Computed values

ordered Al₀.₇₅Sc₀.₂₅N (space group P4̄3m, no. 215), [110] axis strained uniaxially by -0.8%; PBE; calculated lowest direct band-gap energy E_dir: 3.635 eV
β-cristobalite SiO₂ (space group I4̄2d, no. 122), +1% (001) biaxial strain; GW (G0W0 from PBE); calculated lowest direct band-gap energy E_dir: 8.795 eV; vs lab value: unstrained SiO2 (P42/mnm): optical gap 8.75 eV (single crystal, 290 K, optical absorption threshold)
AlCl₃ (space group C2/m, no. 12), -2.4% (001) biaxial strain; PBE+D3; calculated lowest direct band-gap energy E_dir: 5.120 eV
wurtzite AlAs (space group P6₃mc, no. 186), uniaxially strained by +1.5% along [11̄00], zero transverse strain; GW (G0W0 from PBEsol); calculated lowest direct band-gap energy E_dir: 2.430 eV; vs lab value: unstrained AlAs (F-43m): smallest direct gap 2.9 eV (300 K)